DFT results

HgBa$_2$CuO$_4$ (P4/mmm, No. 123); rSCAN; DOS within ~0.2 eV of E$_F$ 0.087 states/eV per atom
FeAsS (P21/c), -1.5% biaxial strain in the (100) plane; r2SCAN meta-GGA (remark: doubtful); harmonic average of the effective mass of holes over crystal directions 1.622 m_0
MoP (P63/mmc), +1.5% biaxial strain in the (10-10) plane; PET-MAD-S 1.6 (machine-learned potential); strain energy 9.129 meV atom⁻¹; mean in-plane stress (negative in compression) 6.722 GPa
rock-salt YSe; TPSS; average volume per atom 23.9 A^3/atom [measured: volume 23.19 Å³/atom (diffraction)]
AlBN$_2$ (C2/m, No. 12), at 3 GPa; rev-vdW-DF2; average volume per atom 10.0 A^3/atom
Ti$_2$Ga (P6$_3$/mmc, No. 194), +2% uniaxial strain along [11-20]; DFT (PBEsol); DOS within ~0.2 eV of E$_F$ 1.171 states/eV per atom; strain energy 3.719 meV atom⁻¹; longitudinal stress in uniaxial tension (+) or compression (−) 3.736 GPa
Hg$_3$CdS$_2$Te$_2$ (P4/mmm, No. 123); DFT-LDA; DOS within ~0.2 eV of E$_F$ 0.421 states/eV per atom
Sb$_4$P$_3$I$_3$ (Pm, No. 6), at 2 GPa; DFT (PBEsol); length of lattice vector a 11.44 Å; unit-cell parameter b 3.886 Å; c-axis length 12.11 Å; D$_{calc}$ 5.932 g/cm³; average nearest-neighbor distance 2.754 Å; shortest Sb–neighbor distance in the first coordination shell 2.569 Å